Simulation summary

Cl4N4Ta4W (space group P3m1), under 4 GPa pressure by rev-vdW-DF2 → volume 16 Å3/atom
Al2AsP (space group P3m1) by MACE-MPA-0 (machine-learned potential) → volume 22 Å3/atom
Pd (space group Fm-3m) by optB88-vdW → volume 15 Å3/atom [observed: volume = 14.71 Å³/atom (diffraction)]
CsNaS (space group P4/nmm) by DFT-r2SCAN → volume 30 Å3/atom [observed: volume = 30.43 Å³/atom (diffraction)]
cinnabar-type HgTe by PBEsol+D3(BJ) → volume 28 Å3/atom [observed: HgTe (F-43m): volume = 34.01 Å³/atom (diffraction)]
AsSe3Tl3 (space group R3m) by DFT-r2SCAN → volume 30 Å3/atom [observed: volume = 28.50 Å³/atom (diffraction)]
As2OSi2 (space group Cmc2_1), -1.5% equibiaxial strain in (100) by PET-OMat-S (machine-learned potential) → volume 20 Å3/atom
HgP2Ru (space group R3m), under 1.5 GPa pressure by SevenNet-l3i5 (machine-learned potential) → volume 20 Å3/atom